Calculated properties

Crystal & Space group & System & Functional & Calculated band gap [eV] & experiment \\
\hline
C₅FeS₅ & C2/c, monoclinic & - & DFT (LDA) & 1.82 & - \\
ordered PbSe₀.₈Te₀.₂ & I4/m, tetragonal & - & r²SCAN+rVV10 & 0.60 & - \\
GeSi2 & P-3m1 & - & hybrid DFT (HSE06) & 0.73 & - \\
C18H8N4Te2 & C2/m & -2% biaxial strain in the (001) plane & DFT (r2SCAN) & 0.00 & - \\
ordered Hg₀.₇₅Mg₀.₂₅S & Amm2, orthorhombic & sheared by +3.6% between the [001] and [010] axes & hybrid DFT (HSE06) & 1.11 & - \\
Ba₃In₂O₆ & I4/mmm, tetragonal & under biaxial strain of -1.6% in the (001) plane & SCAN0 & 3.23 & unstrained Ba3In2O6 (tetragonal, I4/mmm): band gap = 2.8 eV (powder) \\
Sc₄Zr₂Al₂SiC & I4/mmm, tetragonal & uniaxial strain ε = -3.6% along [100] & DFT (LDA) & 0.00 & - \\
TaPd & P4/nmm, tetragonal & - & r²SCAN+SOC & 0.00 & - \\
cubic LaGaO₃ & - & - & hybrid DFT (HSE06) & 4.77 & LaGaO3 (Pnma): band gap = 4.4 eV \\
tetragonal Mo₂B & I4/mcm, tetragonal & under biaxial strain of +3% in the (100) plane & LAK & 0.00 & unstrained Mo2B (I4/mcm): band gap = 0 eV (a metal, no gap) \\
NbMoW₄CN₅ & Pm, monoclinic & - & DFT (PBEsol) & 0.00 & - \\
PbTiGe₂O₇ & C2, monoclinic & - & hybrid DFT (HSE06) & 3.72 & - \\
K2TaNbO6 & Fm-3m & - & GW (G₀W₀@r²SCAN) & 2.99 & KTa0.5Nb0.5O3 (alloy): band gap = 3.6 eV \\
Cs2Cu2HfSe4 & C222 & - & DD-PBE0 & 3.02 & - \\
KNbS3 & Amm2 & - & hybrid DFT (HSE06) & 0.50 & - \\
tetragonal SrHfO3 & I4/mcm & - & r²SCAN0 & 6.79 & SrHfO3 (cubic perovskite, Pm-3m): band gap = 6.1 eV \\